Computed values

According to DFT-PBE, Na2(OH)I in P21/m has a calculated bandgap energy of 3.01 eV.

According to DFT-HSE06, RbAg3S2 in P-3m1 has a calculated Eg^dir of 3.10 eV.

At the G0W0 with the Bethe-Salpeter equation (from r2SCAN) level, RbGeH3 in P21/m shows a lowest direct excitonic transition energy from G₀W₀ and the Bethe–Salpeter equation of 3.96 eV and a calculated exciton binding energy included in the optical gap of 0.60 eV.

At the HSEsol level, Li2PdCl4 in C2/m shows a calculated bandgap energy of 2.45 eV.

At the r2SCAN+U level, RbMnCl4 in R-3 shows a volume per atom of 28.2 Å^3/atom.

According to DFT-r2SCAN, Th2Ni17-type Y2Ni17 has a ΔHf of -0.17 eV atom⁻¹.

At the DFT-r2SCAN level, Ir2ReO6 in P42/mnm (remark: the magnetic order is undecided) shows a highest magnetic moment on any atom of 0.65 Bohr magnetons and a magnitude of the spin polarization at the Fermi level of 47 %.

At the DFT-PBE level, RbMoN2 in R-3m shows a total magnetic moment per atom of 0.00 μ_B/atom.

At the DFT-r2SCAN level, CoFeO2(OH)2 in Pm shows a highest magnetic moment on any atom of 3.73 Bohr magnetons, a volume magnetization μ0M of 0.00 T and a ferromagnetic stabilization energy relative to the lowest competing magnetic order of -62 meV per magnetic atom.

According to r2SCAN+rVV10, CsCrCl3 in Pbcn has a volume per atom of 27.3 Å^3/atom. As measured, CsCrCl3 (P63mc) has a volume of 28.38 Å³/atom (diffraction).

According to DFT-HSE06, HClO in Cc has a calculated Eg^dir of 4.46 eV.

According to r2SCAN+rVV10, NaIn4Br5 in Pmma has a volume per atom of 30.4 Å^3/atom.

According to DFT-r2SCAN, Co3Sn2Ge in P6/mmm has a highest magnetic moment on any atom of 1.15 Bohr magnetons, a volume magnetization μ0M of 0.00 T, a magnitude of the spin polarization at the Fermi level of 0.0 % and a ferromagnetic stabilization energy relative to the lowest competing magnetic order of -63.1 meV per magnetic atom.

According to r2SCAN+rVV10, Ca2Bi in I4/mmm has a density of 4.91 g/cm^3, a formation energy ΔEcp relative to the most competing phases of -6 meV/atom and an atomization energy per atom of 3.26 eV atom⁻¹.

At the r2SCAN+rVV10 level, Ce2OBr in I-4m2 shows a ΔHf of -2.17 eV atom⁻¹.

According to r2SCAN+U+rVV10, Cs3Co2W2Cl13 in Cm has a ΔHf of -1.46 eV atom⁻¹.